Ta4AlW5 in P4/mmm, No. 123, (001) plane strained biaxially by -0.5% by EAM (force field) => volume 16.7 Å³ per atom
PdAg in Pmma, No. 51 by PET-OMAD-S (machine-learned potential) => formation energy -0.01 eV per atom
LaYO3 in P-3m1, No. 164, +2% strain applied along the [0001] axis by r²SCAN => volume 15.1 Å³ per atom
ZnCdS2 in P4/mmm, No. 123 by LDA => volume 17.4 Å³ per atom
CaP4 in P2_1/c, No. 14 by r²SCAN => lowest optical phonon at the zone centre (negative if imaginary) 84.67 cm⁻¹, mean lattice thermal conductivity at 300 K 5.146 W/(m K), mean lattice thermal conductivity at 300 K with a single isotope of each element 5.166 W/(m K)
tetragonal MoO2 by r²SCAN (remark: without LO-TO splitting) => highest zone-center phonon 604 cm⁻¹; vs measured: MoO2 (monoclinic, P21/c): highest zone-centre phonon = 740 cm⁻¹ (film, Raman spectroscopy)
Hf3VC4 in Pmmm, No. 47 by PBEsol => volume 11.4 Å³ per atom
Cu2NiPt in P4/mmm, No. 123, lattice fixed to that of Cu2NiCo by r²SCAN => mean distance to the nearest neighbour 2.452 Å, mean distance from the Pt site to its 12 nearest neighbours 2.518 Å